Computed values

r²SCAN predicts that the (0 1 0) SnGeO4 surface [No. 65] (film thickness 16.4 Å) has an EA of 6.31 eV. r2SCAN+rVV10 predicts that the (11-20) O3-type NaCrS2 surface (film thickness 8.8 Å) has an EA of 4.08 eV. r²SCAN gives a two-dimensional (2D) nanosheet of CdI2-type HfSe2 (3 ML) an EA of 5.07 eV. GGA-PBEsol predicts that the (110) surface of KInS2 [I-42d] (10.1 Å film) has an EA of 3.16 eV. GGA-PBEsol gives the (11-20) MgSiN2 surface [No. 166] (film thickness 5.7 Å) an EA of 2.49 eV. HSEsol gives the (001) surface of rock-salt LiCl [Fm-3m] (7.6 Å film) an EA of 1.01 eV. GGA-PBEsol predicts that the (10-10) wurtzite GaSb surface (film thickness 11.2 Å) has an EA of 4.10 eV. Experimentally, GaSb (zinc blende, F-43m) has an electron affinity of 4.06 eV. HSEsol gives the (11-20) CdS surface [No. 194] (film thickness 3.8 Å) an EA of 4.06 eV. When CdS (P63mc) is measured, the electron affinity is 4.8 eV (single crystal, photoemission). GGA-PBE gives a two-dimensional (2D) nanosheet of BiPTa2O4S4 [No. 8] (2 ML) (remark: doubtful) an EA of 3.95 eV. DFT-LDA predicts that the (11-20) surface of TiSi3C4 [P3m1] (6.3 Å film) has an EA of 4.14 eV. HSE gives a sheet of BN an EA of 1.00 eV. r2SCAN+D3(BJ) gives a two-dimensional (2D) nanosheet of Mo2S3Te [No. 8] (2 ML) an EA of 4.05 eV. HSEsol predicts that a sheet of GeSSe [P3m1] (4 layers) (remark: doubtful: the step to a band edge, which was taken from another method's bands, may not hold here) has an EA of 5.40 eV. DFT-LDA gives the (11-20) ZnSiN2 surface [No. 160] (film thickness 6.1 Å) an EA of 4.41 eV. WC gives the (0001) surface of β-Ge3N4 [P63/m] (7.7 Å film) an EA of 4.99 eV. GGA-PBEsol predicts that the (10-10) Mg3Zn2CdO6 surface [No. 157] (film thickness 10.0 Å) has an EA of 4.18 eV. GGA-PBE gives the (0 1 0) monoclinic HfO2 surface [No. 14] (film thickness 5.2 Å) an EA of 1.82 eV. Experiment gives HfO2 (phase not stated) an electron affinity of 2.5 eV. GGA-PBE predicts that the (11-20) InAlP2 surface [No. 160] (film thickness 8.0 Å) has an EA of 3.93 eV. rev-vdW-DF2 predicts that a two-dimensional (2D) nanosheet of hexagonal GaTe [No. 194] (1L nanosheet) has an EA of 4.05 eV. r²SCAN gives the (110) surface of LiH [Fm-3m] (8.5 Å film) an EA of 0.83 eV. RPBE predicts that the (1 0 0) YTaO4 surface [No. 4] (film thickness 15.5 Å) has an EA of 3.40 eV. HSE06@PBE predicts that a neutral Bi-on-Sb antisite in a sheet of Bi4Sb2Te9 (30-atom cell) has an EA of 4.21 eV. GGA-PBE predicts that the (0001) α-quartz SiO2 surface (film thickness 7.3 Å) has an EA of 4.77 eV. In experiments on SiO2 (amorphous), the electron affinity is 0.9 eV (300 K, approximate). HSE gives the (0 1 0) TiO2 surface [No. 62] (film thickness 9.2 Å) an EA of 3.73 eV. In experiments on TiO2 (rutile, P42/mnm), the electron affinity is 4 eV. GGA-PBE gives the (11-20) CuPt-type InGaP2 surface (film thickness 8.1 Å) an EA of 3.90 eV. HSE predicts that the (001) surface of MgO [Fm-3m] (4.2 Å film) has an EA of 1.62 eV. In the lab, MgO (Fm-3m) shows an electron affinity of 1.2 eV. DFT-LDA gives a sheet of Sn2SSe [Amm2] (1 layer) (remark: doubtful) an EA of 3.57 eV. GGA-PBEsol gives the (1 0 0) beta-Ga2O3 surface (film thickness 17.9 Å) an EA of 4.86 eV. In the lab, it shows an electron affinity of 4 eV (single crystal, (100) face, photoemission spectroscopy). HSE06@PBE predicts that a sheet of GaSe [P-6m2] (4 layers) has an EA of 3.77 eV. Experiment gives GaSe (phase not stated) an electron affinity of 3.35 eV. GGA-PBEsol gives a (10-11) slab of NaNbO3 (about 9 Å thick, with selenium in place of the outermost oxygen) an EA of 3.80 eV. PBE+D3(BJ) predicts that a two-dimensional (2D) nanosheet of Ge5SiP6 [No. 8] (1L nanosheet) has an EA of 3.99 eV. HSE06@PBE predicts that the (10-10) GaF3 surface [No. 167] (film thickness 5.7 Å) has an EA of 5.61 eV.